Computed values

formula; space group; case; expt.; method; remark; result
Ga₂TeSe; P6̄m2; substitutional antimony impurity at the tellurium site, 1 of 8 replaced; GaTe0.5Se0.5 (alloy, monoclinic, C2/m): band gap = 1.8 eV (nanostructure, photoluminescence); HSEsol; doubtful; "calculated maximum gap around the Fermi energy 0.331 eV; net spin magnetisation per cell 0.499 μ_B; maximum atom-resolved spin moment 0.108 μ_B"
Mg₂CdZn₅O₈; R3m; neutral oxygen vacancy defect (site 8 of 8), 48 atoms per supercell; -; PBEsol; -; "calculated maximum gap around the Fermi energy 0.960 eV; calculated E_LUMO − E_HOMO 0.960 eV"
SnSi7C8; Fmm2; In substituting for Si (site 1 of 3), 1 in 14; -; DD-RSH-CAM; doubtful: the run may have ended in a false, metastable or unconverged electronic or spin state; "calculated maximum gap around the Fermi energy 1.135 eV; net spin magnetisation per cell 0.000 μ_B; maximum atom-resolved spin moment 0.000 μ_B"
Ca₆GeO₈; Fm3̄m; -; -; r²SCAN+D3(BJ)-ATM; -; "calculated maximum gap around the Fermi energy 3.271 eV; calculated E_LUMO − E_HOMO 3.271 eV"
Zn₅SSe₃Te; Cm; neutral tellurium self-interstitial, 30 atoms per supercell; -; HSE06; -; "calculated maximum gap around the Fermi energy 1.776 eV; calculated E_LUMO − E_HOMO 1.776 eV"
BaScAsO₅; C2/c; neutral oxygen vacancy defect (site 2 of 3), 32 atoms per supercell; -; PBEsol; -; "calculated maximum gap around the Fermi energy 3.139 eV; calculated E_LUMO − E_HOMO 3.139 eV"
MgCdSSe; Cm; Be substituting for Mg (next to 1 S and 3 Se), 1 in 8; -; HSE06; -; "calculated maximum gap around the Fermi energy 2.626 eV; calculated E_LUMO − E_HOMO 2.626 eV"
ZrTiSi₂O₈; Cm; -; -; MS-PBEl; -; "calculated maximum gap around the Fermi energy 3.545 eV; calculated E_LUMO − E_HOMO 3.545 eV"
Ag₃MnP₂O₈; P1̄; neutral oxygen self-interstitial, 42 atoms per supercell; -; r2SCAN; -; "calculated maximum gap around the Fermi energy 0.617 eV; calculated E_LUMO − E_HOMO 0.617 eV"
Ag2TeS3; Cc; -; -; HISS; -; "calculated maximum gap around the Fermi energy 2.736 eV; calculated E_LUMO − E_HOMO 2.736 eV"
Ag₆SiSO₈; I4₁/amd; substitutional hafnium impurity at the silver site (4-fold site), 1 of 12 replaced; -; r2SCAN; -; "calculated maximum gap around the Fermi energy 0.207 eV; calculated E_LUMO − E_HOMO 0.000 eV"
vacancy-ordered double perovskite Cs₂TeBr₆; -; substitutional chlorine impurity at the bromine site, 1 of 24 replaced; undoped Cs2TeBr6 (Fm-3m): optical gap = 1.9 eV (powder, absorption edge); r2SCAN; -; "calculated maximum gap around the Fermi energy 2.233 eV; calculated E_LUMO − E_HOMO 2.233 eV"
IrBiS; Pca2₁; substitutional tin impurity at the bismuth site, 1 of 8 replaced; -; HSE06; -; "calculated maximum gap around the Fermi energy 1.017 eV; calculated E_LUMO − E_HOMO 0.000 eV"
BaCrSn₂F₈; P1̄; substitutional copper impurity at the tin site, 1 of 6 replaced; -; HSE06; -; "calculated maximum gap around the Fermi energy 2.717 eV; calculated E_LUMO − E_HOMO 2.717 eV; net spin magnetisation per cell 11 μ_B; maximum atom-resolved spin moment 3.183 μ_B"
Mg2Sc3GaO8; Cm; neutral Ga-on-Sc antisite (site 1 of 3), 28-atom cell; -; HSE06; -; "calculated maximum gap around the Fermi energy 4.402 eV; calculated E_LUMO − E_HOMO 4.402 eV"
GaAlNSb; Cc; -; -; HSE06; -; "calculated maximum gap around the Fermi energy 1.150 eV; calculated E_LUMO − E_HOMO 1.150 eV"
zinc blende AlP; -; -; band gap = 2.45 eV (300 K); r²SCAN+D3(BJ)-ATM; -; "calculated maximum gap around the Fermi energy 1.921 eV; calculated E_LUMO − E_HOMO 1.921 eV"
trirutile NiTa₂O₆; -; substitutional titanium impurity at the nickel site, 1 of 4 replaced; -; HSE06; doubtful; calculated maximum gap around the Fermi energy 1.607 eV
InAlO₃; R3; -; -; DD-RSH-CAM; -; "calculated maximum gap around the Fermi energy 5.664 eV; calculated E_LUMO − E_HOMO 5.664 eV"
Sr2FeAs2O6; C2/m; neutral O interstitial, 33-atom cell; -; HISS; doubtful; calculated maximum gap around the Fermi energy 4.079 eV
SrHfO₃; Cmcm; -; SrHfO3 (cubic perovskite, Pm-3m): band gap = 6.1 eV; DD-RSH-CAM; -; "calculated maximum gap around the Fermi energy 7.077 eV; calculated E_LUMO − E_HOMO 7.077 eV"
Li8PtO6; R-3; -; -; TPSSh; -; "calculated maximum gap around the Fermi energy 3.494 eV; calculated E_LUMO − E_HOMO 3.494 eV"
SrSnO3; Imma; Ba substituting for Sr, 12.5% Ba; undoped SrSnO3 (perovskite, Pnma): optical gap = 4.06 eV; DD-RSH-CAM; -; "calculated maximum gap around the Fermi energy 4.457 eV; calculated E_LUMO − E_HOMO 4.457 eV"
LaIn₂BiSe₄; P2/m; substitutional sulfur impurity at the selenium site (next to 2 Bi, 3 In and 1 La), 1 of 16 replaced; -; M06-2X; doubtful: the cells may differ in a second way, such as a distortion that only some of them made, so their differences needn't come from the stated change; "calculated maximum gap around the Fermi energy 2.605 eV; calculated E_LUMO − E_HOMO 2.605 eV"